We ran HSEsol on InAlO$_3$ in P6$_3$/mmc and found that its theoretical VBM–CBM gap is 3.92 eV.

When Nb$_4$C$_3$Si MAX phase is calculated with PET-OMat-S (machine-learned potential), the mean atomic volume is 12.8 A^3/atom.

When K2SeBr6 in Fm-3m (at 2 GPa) is calculated with DFT-LDA, the mean atomic volume is 26.7 A^3/atom. In experiments on K2SeBr6 (Fm-3m) at ambient pressure, the volume is 30.91 Å³/atom (diffraction).

When B2 thallium bromide is calculated with DFT (PBEsol), the cell length a is 3.908 Å, the ρ$_{calc}$ is 7.908 g cm⁻³ and the nearest-neighbor distance averaged over all atoms is 3.385 Å. When it is measured, a = 3.97 Å (CsCl type, 298 K) and the density is 7.56 g/cm³ (300 K).

We ran CHGNet 0.3.0 (machine-learned potential) on Ag5CuSn6 in P-3m1 (-1.5% biaxial strain in the (0001) plane) and found that its E$_{strained}$ − E$_{unstrained}$ is 1.653 meV atom⁻¹ and its average of the two in-plane principal stresses (tension taken as positive) is -0.688 GPa.

We ran DFT (PBEsol) on La2MnSnO6 in C2/m (+2% uniaxial strain along [100]) and found that its highest spin magnetic moment among all atomic sites is 3.958 μ_B, its E$_{strained}$ − E$_{unstrained}$ is 2.177 meV atom⁻¹ and its uniaxial stress (tension positive) is 2.714 GPa.

When SbVAs2Br2 in P-6m2, no. 187 is calculated with PBE+D3(BJ), the mean atomic volume is 24.4 A^3/atom.

We ran DFT-LDA on tetrairon nitride in P-43m and found that its N(E) within ~0.2 eV of E$_F$ is 1.184 states/eV per atom.